Computed values

Al3Ga5N7Sb (P3m1)
functional: DFT (PBEsol)
remark: without LO-TO splitting
top zone-centre optical mode: 805 cm-1

Ga2SeTe2 (R-3m)
functional: optB88-vdW
remark: without LO-TO splitting
top zone-centre optical mode: 165 cm-1

MoCs2OF5 (I4mm)
functional: DFT (PBEsol)
remark: without LO-TO splitting
top zone-centre optical mode: 936 cm-1

Al3Ba2Si (P-6m2)
functional: PET-OMAD-S (machine-learned potential)
remark: without LO-TO splitting
top zone-centre optical mode: 354 cm-1

Sn3Ge8Pb (P3m1), -1.5% biaxial strain in the (11-20) plane
functional: DFT (PBEsol)
remark: without LO-TO splitting
top zone-centre optical mode: 258 cm-1

B8 AlP, at 2 GPa
functional: PET-OMat-S (machine-learned potential)
remark: without LO-TO splitting
top zone-centre optical mode: 407 cm-1

NaOsO3 (R-3c)
functional: CHGNet 0.3.0 (machine-learned potential)
remark: without LO-TO splitting
top zone-centre optical mode: 630 cm-1

alpha-cristobalite GeO2 (P41212)
functional: DFT (PBEsol)
remark: without LO-TO splitting
top zone-centre optical mode: 909 cm-1
expt.: GeO2 (rutile, P42/mnm): highest zone-centre phonon = 870 cm⁻¹ (B2g Raman)

Cu2CaC2 (Fddd)
functional: DFT (PBEsol)
remark: without LO-TO splitting
top zone-centre optical mode: 674 cm-1

SbRh3 (Pm-3m), -2.4% biaxial strain in the (001) plane
functional: PET-OMat-S (machine-learned potential)
remark: without LO-TO splitting
top zone-centre optical mode: 233 cm-1

Si2CN4 (Aea2)
functional: r2SCAN meta-GGA
remark: without LO-TO splitting
top zone-centre optical mode: 2336 cm-1

WPtMo2S8 (P-6m2)
functional: r2SCAN+D3(BJ)
remark: without LO-TO splitting
top zone-centre optical mode: 465 cm-1

MgCdZn2Te4 (Amm2)
functional: PET-OMAD-S (machine-learned potential)
remark: without LO-TO splitting
top zone-centre optical mode: 262 cm-1

PN2F5 (Immm)
functional: rVV10
remark: without LO-TO splitting
top zone-centre optical mode: 2322 cm-1

Bi3AuCo (P21/m), +2% biaxial strain in the (001) plane
functional: PET-OMat-S (machine-learned potential)
remark: without LO-TO splitting
top zone-centre optical mode: 193 cm-1

InGaS2 (P21/m)
functional: HSE06 hybrid DFT
remark: without LO-TO splitting
top zone-centre optical mode: 431 cm-1

CoRh4 (I4/m)
functional: MACE-MPA-0 (machine-learned potential)
remark: without LO-TO splitting
top zone-centre optical mode: 204 cm-1

Cu2Ag4Ni (I4/mmm)
functional: EAM (force field)
remark: without LO-TO splitting
top zone-centre optical mode: 228 cm-1

GaNi2Mg (P63/mmc)
functional: PET-OMat-S (machine-learned potential)
remark: without LO-TO splitting
top zone-centre optical mode: 322 cm-1

Rh2Ta (Cmmm), -1.6% biaxial strain in the (001) plane
functional: DFT (PBEsol)
remark: without LO-TO splitting
top zone-centre optical mode: 247 cm-1

Ca3Ta2O8 (C2/m)
functional: DFT (PBEsol)
remark: without LO-TO splitting
top zone-centre optical mode: 890 cm-1

Mg4PbTe3Se2 (C2/m)
functional: r2SCAN meta-GGA
remark: without LO-TO splitting
top zone-centre optical mode: 244 cm-1

NiPd5 (P4/mmm)
functional: r2SCAN meta-GGA
remark: without LO-TO splitting
top zone-centre optical mode: 237 cm-1

InS (Fmm2)
functional: PBEsol+D3(BJ)
remark: without LO-TO splitting
top zone-centre optical mode: 301 cm-1
expt.: InS (Pnnm): highest zone-centre phonon = 317.6 cm⁻¹ (single crystal, 300 K, Raman scattering)